r2SCAN meta-GGA gives Cu4ZnAl (C2/m) (+0.75% biaxial strain in the (100) plane) (remark: doubtful: it relaxed to a cell whose proportions differ from the given one's by over 8%) an average volume per atom of 12 Å3/atom.

DFT (PBEsol) predicts that orthorhombic SiGe (Pmma) has an average volume per atom of 21 Å3/atom.

r2SCAN meta-GGA predicts that monoclinic CdMg3SSeTe2 (Cm) has an average volume per atom of 29 Å3/atom.

r²SCAN+rVV10 gives rhombohedral Zn2Pb3Te5 (R3m) an average volume per atom of 33 Å3/atom.

HSE12 predicts that tetragonal NiCoLaP2 (I-4m2) (+2% biaxial strain parallel to (001)) (remark: doubtful: it relaxed to a cell whose proportions differ from the given one's by over 8%) has an average volume per atom of 15 Å3/atom.

SevenNet-l3i5 (machine-learned potential) gives monoclinic RhNi3Mg8 (C2/m) an average volume per atom of 17 Å3/atom.

HSE06+D3(BJ) gives rhombohedral MgSrAsI (R-3m) an average volume per atom of 30 Å3/atom.

r2SCAN meta-GGA gives ScAsSe3 (P21/m) an average volume per atom of 25 Å3/atom.

DFT (PBEsol) gives Mg2GeO4 (Fd-3m) (at 3 GPa) an average volume per atom of 10 Å3/atom. In experiments on Mg2GeO4 (Fd-3m) at ambient pressure, the volume is 10.01 Å³/atom (diffraction).

BLYP gives tetragonal Rb2AsBr5 (I4mm) an average volume per atom of 43 Å3/atom.

DFT (PBEsol) predicts that tetragonal Ir2BaSb2 (I4/mmm) has an average volume per atom of 24 Å3/atom.

GFN1-xTB (tight binding) gives 2H-tungsten(IV) selenide an average volume per atom of 19 Å3/atom. In the lab, it shows a volume of 20.15 Å³/atom (diffraction).

r2SCAN meta-GGA gives orthorhombic Ni3Sr2 (Immm) an average volume per atom of 20 Å3/atom.

r²SCAN+SOC predicts that orthorhombic Pd2LaLi2 (Fmmm) has an average volume per atom of 20 Å3/atom.

r2SCAN meta-GGA predicts that trigonal SnZn2S2Se (P3m1) has an average volume per atom of 26 Å3/atom.

PET-OMat-S (machine-learned potential) predicts that tetragonal InAgGeSe4 (I-4) has an average volume per atom of 28 Å3/atom.